Calculated properties

According to HSE, the (1 0 0) face of lanthanum cobalt nickel arsenide LaCoNiAs2 (space group I-4m2, No. 119) (t_film = 8.1 Å) has a calculated Eg of 0.0 eV.

According to HSE, InAl2P2Sb (space group I-4m2, No. 119) has a calculated Eg of 1.6 eV.

At the HSE level, the (1 0 0) face of Sr3Al2Sn2 intermetallic (space group Immm, No. 71) (t_film = 11.1 Å) shows a calculated Eg of 0.0 eV.

At the r²SCAN+D3(BJ)-ATM+SOC level, the (100) surface of BaAg2InSe4 (space group I-42m) (10.8 Å film) shows a calculated Eg of 0.0 eV.

According to HISS, the (1 0 1) face of silver mercury bromide Ag2HgBr4 (space group I-42m, No. 121) (t_film = 16.1 Å) has a calculated Eg of 3.1 eV.

At the HISS level, Nb4NiPt intermetallic (space group P4mm, No. 99) shows a calculated Eg of 0.0 eV.

According to HSE, the (0 0 1) Ag2TeO3 surface (space group P21/c, No. 14) (t_film = 10.8 Å) has a calculated Eg of 2.9 eV.

According to HSE, YAuSi (space group P-62m) has a calculated Eg of 0.0 eV.

At the GGA-PBEsol level, the (10-10) face of Sc4RhPd2Ag intermetallic (space group R-3m, No. 166) (t_film = 4.0 Å) shows a calculated Eg of 0.0 eV.

At the GGA-PBEsol level, the (0 1 0) face of NiAu5In4 intermetallic (space group C2/m, No. 12) (t_film = 8.0 Å) shows a calculated Eg of 0.0 eV.

According to HSE12, the osmium thallium oxide OsTlO3 (space group R-3, No. 148) has a calculated Eg of 0.3 eV.

According to r²SCAN, the cesium rubidium silver selenide CsRbAg6Se4 (space group Cm, No. 8) has a calculated Eg of 0.4 eV.

At the HSE level, the (010) surface of LaO2 (space group C2/m) (4.1 Å film) shows a calculated Eg of 4.1 eV.

According to HSE, the titanium tantalum niobium carbide Ti2TaNbC4 (space group P4mm, No. 99) has a calculated Eg of 0.0 eV.

At the GGA-PBEsol level, the (11-20) CdZn4S2Te3 surface (space group R3m, No. 160) (t_film = 4.2 Å) shows a calculated Eg of 2.4 eV.

According to r²SCAN+SOC, the (100) surface of MgLaCuGa2 (space group I-4m2) (8.5 Å film) has a calculated Eg of 0.0 eV.

At the PBEsol+D3 level, the (1 0 0) face of magnesium mercury zinc selenide Mg2HgZn2Se5 (space group I-4m2, No. 119) (t_film = 8.3 Å) shows a calculated Eg of 1.6 eV.

According to r²SCAN, the (10-10) face of Cs3Rb2AuBi2 intermetallic (space group R-3m, No. 166) (t_film = 5.5 Å) (remark: doubtful: the gap is so narrow that the bands may be crossed or inverted) has a calculated Eg of 0.0 eV.

At the TM level, the (0 1 0) SrH2PbO2Br2 surface (space group Cm, No. 8) (t_film = 8.1 Å) shows a calculated Eg of 3.5 eV.

According to r²SCAN, the (0 1 0) Sr2Ni2As2N surface (space group C2/m, No. 12) (t_film = 7.9 Å) has a calculated Eg of 0.0 eV.

At the vdW-DF2 level, the (1 0 0) face of Y5Fe2 intermetallic (space group C2/c, No. 15) (t_film = 7.7 Å) shows a calculated Eg of 0.0 eV.

At the optB86b-vdW level, a free-standing 2D crystal of iron copper oxide FeCuO (space group P4/nmm, No. 129) (2L) (remark: not the ground state) shows a calculated Eg of 0.0 eV.

Measurements on Ba2CoWO6 (Fm-3m) find an optical gap of 2.32 eV (powder, surface photovoltage at room temperature). At the r²SCAN level, Ba2CoWO6 (space group Fm-3m) shows a calculated Eg of 0.0 eV.

According to HSE, the (100) surface of Au3In4Sn2 (space group I-4m2) (7.0 Å film) has a calculated Eg of 0.0 eV.